Calculated properties

[DFT (PBE)] VMoN2 in P-6m2: volume = 9.4 Å³ per atom
[DFT (PBEsol)] BiLi₂NbO₆ in R3 (remark: doubtful): hole mass (harmonic mean over directions) = 2.072 m_e
[DFT (PBEsol)] orthorhombic BaO₃Pb, started as C2/m: energy of formation = -1.79 eV per atom
[r2SCAN meta-GGA] GeO₆SnZn₂ in R3, +0.75% biaxial strain in the (0001) plane: hole mass (harmonic mean over directions) = 2.559 m_e, energy relative to the unstrained cell = 1.483 meV/atom, mean in-plane stress, positive in tension = 3.164 GPa
[PBE+D3(BJ)] InGa3Se4 in P3m1: energy of formation = -0.52 eV per atom
[DFT-LDA] Sc3AlN4 in Cmmm, -1% uniaxial strain along [001]: longest distance from Sc to its first shell of neighbours = 2.223 Å, mean transverse strain = 0.216 %
[PW91] Al₂Ru in P4/mmm: volume = 17.0 Å³ per atom
[PET-OMAD-S+D3(BJ) (machine-learned potential)] Al₂GaInO₆ in R3, -1.6% uniaxial strain along [11-20]: volume = 9.5 Å³ per atom
[MACE-MPA-0 (machine-learned potential)] O₈Si₃Ti in C2: energy of formation = -3.01 eV per atom
[DFT (PBE)] HfLi₂MoO₆ in C2, -0.8% biaxial strain in the (010) plane: energy relative to the unstrained cell = 0.777 meV/atom, mean in-plane stress, positive in tension = -0.962 GPa
[PET-OMat-S (machine-learned potential)] W3Mo3Co7 in R3m, +2% uniaxial strain along [0001]: volume = 12.9 Å³ per atom
[rev-vdW-DF2] Br₂GeI₂Sn in R3m: volume = 34.7 Å³ per atom
[PET-MAD-S 1.6 (machine-learned potential)] NbP₂Ta in Imm2, -1% biaxial strain in the (010) plane: energy relative to the unstrained cell = 3.201 meV/atom, mean in-plane stress, positive in tension = -3.166 GPa
[PBE+D3(BJ)] MoSSe in P6̄m2, -0.75% biaxial strain in the (0001) plane: lattice constant a = 3.185 Å, lattice constant c = 12.42 Å, density = 6.299 g/cm³, mean distance to the nearest neighbour = 2.459 Å, shortest distance from Mo to its first shell of neighbours = 2.408 Å, longest distance from Mo to its first shell of neighbours = 2.509 Å
[PET-OMAD-S (machine-learned potential)] Al₄As₃P in R3m (remark: without LO-TO splitting): top optical phonon = 430 cm⁻¹
[PBE+D3(BJ)] WSSe in P-6m2, on the lattice of ReSSe: calculated band gap = 0.81 eV [experiment: WSSe (P3m1): optical gap 1.89 eV (film, 1 layer, 4 K, reflectance contrast and photoluminescence)]